Simulation summary

HSE06+D3(BJ) gives C26H18Se2 (P-1) (at 2 GPa) (remark: doubtful: the cell isn't fully relaxed) a V/N of 9 Å³/atom. Measurements on C26H18Se2 (P-1) at ambient pressure find a volume of 11.06 Å³/atom (292 K, diffraction).
PET-OMat-S (machine-learned potential) predicts that RbCaSbCl6 (P312, trigonal) has a V/N of 35 Å³/atom.
BEEF-vdW gives C18H14O2Se2 (P-1, triclinic) (4 GPa) a V/N of 10 Å³/atom.
r²SCAN gives PdRh3Ni4As2P2 (Amm2, orthorhombic) a V/N of 13 Å³/atom.